{"formula": "RbSe", "sg": "Immm, orthorhombic", "xc": "BLYP", "volume [Å³/atom]": 44.9}
{"formula": "CsCaI3", "sg": "Cmcm, orthorhombic", "xc": "HSE06 hybrid DFT", "volume [Å³/atom]": 45.6}
{"formula": "Pd5Zn", "sg": "C2/m, monoclinic", "xc": "r2SCAN+D3(BJ)-ATM+SOC", "volume [Å³/atom]": 14.5}
{"formula": "PdAu7", "sg": "Fm-3m, cubic", "xc": "MACE-MPA-0 (machine-learned potential)", "volume [Å³/atom]": 17.7}
{"formula": "TaNi4Ga", "sg": "F-43m", "xc": "PET-OMat-S (machine-learned potential)", "volume [Å³/atom]": 12.4}
{"formula": "Si", "sg": "Ia-3", "experiment": "volume = 18.26 Å³/atom (diffraction)", "xc": "r2SCAN meta-GGA", "volume [Å³/atom]": 18.3}
{"formula": "Ga2AlBSb4", "sg": "P3m1, trigonal", "case": "+2% biaxial strain in the (0001) plane", "xc": "r2SCAN+SOC", "volume [Å³/atom]": 27.2}
{"formula": "SrMgAg2Al2", "sg": "C2/m, monoclinic", "xc": "r2SCAN+D4", "volume [Å³/atom]": 22.2}